Computed values

compound & symmetry & case & method & remark & result & observed \\
\hline
L10 NiFe & P4/mmm & (101) surface, 6.2 Å film & DFT-LDA & - & electronic DOS in a window of about ±0.2 eV centered on the Fermi energy 0.959 states/eV per atom; degree of spin polarisation around E_F -67.20 %; largest local magnetic moment (spin contribution) 2.950 Bohr magnetons & - \\
B3N2P & P3m1 & silicon substitutional on phosphorus, on 1 of 4 sublattice sites & GGA-PBEsol & - & electronic DOS in a window of about ±0.4 eV centered on the Fermi energy 0.086 states/eV per atom & - \\
ordered GeS1.4Se0.6 & - & 2D sheet & GGA-PBE & doubtful: the gap is so narrow that the bands may be crossed or inverted & theoretical VBM–CBM gap 0.09 eV & - \\
InS & C2/m & - & DFT-LDA & - & theoretical minimum direct energy gap 1.325 eV & InS (Pnnm): smallest direct gap = 2.45 eV (single crystal, 290 K, electroreflectance) \\
anatase HfO2(001) surface & - & 10.6 Å slab & GGA-PBE & - & E_surf 1.24 J/m^2 & - \\
TiSiO4 & P321 & nitrogen substitutional on oxygen (next to 1 Si and 1 Ti), 12.5% N-doped & PBE+U & - & net μ_spin per cell 1 Bohr magnetons; largest local magnetic moment (spin contribution) 0.375 Bohr magnetons & - \\
ZrSi2N4 & P21/m & - & GGA-PBEsol & doubtful & harmonic mean of the directional hole effective masses 1.481 m_0 & - \\
PtNiGeSi & P21 & (100) surface, 9.7 Å film & GGA-PBE & - & E_surf 0.61 J/m^2 & - \\
HfC(0001) surface & P63/mmc & 7.0 Å slab & GGA-PBE & - & E_surf 1.63 J/m^2 & HfC (phase not stated): mean surface energy = 2.13 J/m² (1723 K, multiphase equilibrium) \\
ordered Sb2Se0.5Te2.5 & - & 2D sheet & PBEsol+D3(BJ) & - & theoretical maximum bandgap in the neighbourhood of the Fermi energy 0.537 eV; theoretical energy gap between occupied and unoccupied states 0.537 eV & - \\
θ-TaN(11-20) surface & P-6m2 & 5.9 Å slab & GGA-PBE & doubtful: it includes the strain energy of another functional's geometry & E_surf 3.07 J/m^2 & - \\
Si3Ge2Sn & P3m1 & neutral germanium on the silicon site (next to 1 Ge and 3 Sn), relative to the pure elements, supercell of 24 atoms & GGA-PBE & doubtful: it includes the strain energy of another functional's geometry & E_form -0.04 eV & - \\
Al2Ga2P3As & Pm & - & PBE+D3 & - & theoretical VBM–CBM gap 1.29 eV & - \\
Al2O3(11-20) surface & R-3 & 4.8 Å slab & GGA-PBEsol & - & ionisation energy 7.02 eV & - \\
CuNiSe2S2 & P2/m & - & DFT-LDA & - & electronic DOS in a window of about ±0.2 eV centered on the Fermi energy 0.548 states/eV per atom & - \\
Ta8BC3 & P422 & - & MACE-MPA-0 (machine-learned potential) & - & volume per atom 13.2 Å³/atom & - \\
CuAu-ordered Ga0.5Al0.5N & - & - & HSE06@PBE & - & theoretical maximum bandgap in the neighbourhood of the Fermi energy 4.170 eV; theoretical energy gap between occupied and unoccupied states 4.170 eV & - \\
β-Ge3N4 & P63/m & oxygen substitutional on nitrogen (site 1 of 2), on 1 of 16 sublattice sites & GGA-PBE & - & theoretical maximum bandgap in the neighbourhood of the Fermi energy 1.293 eV; theoretical energy gap between occupied and unoccupied states 0.000 eV & - \\
marcasite FeTe2 & - & - & DFT-LDA & - & electronic DOS in a window of about ±0.4 eV centered on the Fermi energy 0.481 states/eV per atom & - \\
MgCd3S2Se2 & Cmm2 & neutral cadmium vacancy (site 2 of 2), relative to the pure elements, supercell of 32 atoms & r2SCAN meta-GGA & - & E_form 4.31 eV & - \\
rock-salt ScSb(001) surface & - & 8.8 Å slab & PET-OMAD-S (machine-learned potential) & - & E_surf 0.64 J/m^2 & - \\
epsilon-Cu3Sn & Pmmn & Ag substituting for Cu (site 1 of 2), 16.7% Ag & GGA-PBEsol & - & electronic DOS in a window of about ±0.4 eV centered on the Fermi energy 0.254 states/eV per atom & - \\
Hf3TiO8 & Immm & - & GGA-PBEsol & - & volume per atom 11.9 Å³/atom & - \\
3R-MoSSe & R3m & 2D sheet, 3-layer slab & r2SCAN+D3(BJ) & - & average nearest-neighbor distance 2.446 Å; thickness between the outermost atoms 15.92 Å; mean spacing of neighbouring layers 6.357 Å & - \\
orthorhombic PtGe(010) surface & - & 7.5 Å slab & WC & - & electronic DOS in a window of about ±0.4 eV centered on the Fermi energy 0.484 states/eV per atom & - \\
Nb2Li16N8O & R-3 & neutral oxygen self-interstitial, calculated in a cell of 27 atoms & GGA-PBE & - & largest atomic shift in the host crystal 0.604 Å & - \\
ordered In0.5Ga0.5Sb & P3m1 & neutral antimony vacancy (site 1 of 6), calculated in a cell of 36 atoms & DFT-LDA & - & theoretical energy gap between occupied and unoccupied states 0.000 eV & - \\
Hf2CS & R-3m & neutral sulfur vacancy, calculated in a cell of 28 atoms & DFT-LDA & - & electronic DOS in a window of about ±0.4 eV centered on the Fermi energy 0.320 states/eV per atom & - \\
OsLiO3(11-20) surface & R-3c & 10.2 Å slab & GGA-PBEsol & - & E_surf 1.43 J/m^2 & - \\
HfZrN2 & P4/mmm & (110) surface, 6.9 Å film & GGA-PBEsol & doubtful: it includes the strain energy of another functional's geometry & E_surf 1.69 J/m^2 & - \\
ZrSeTe & P3m1 & neutral selenium self-interstitial, relative to the pure elements, supercell of 27 atoms & PBE+D3(BJ) & - & E_form 1.66 eV & - \\
SnGe2C3(010) surface & Imm2 & 10.0 Å thick hydrogen-passivated film & GGA-PBEsol & - & theoretical minimum direct energy gap 1.843 eV & - \\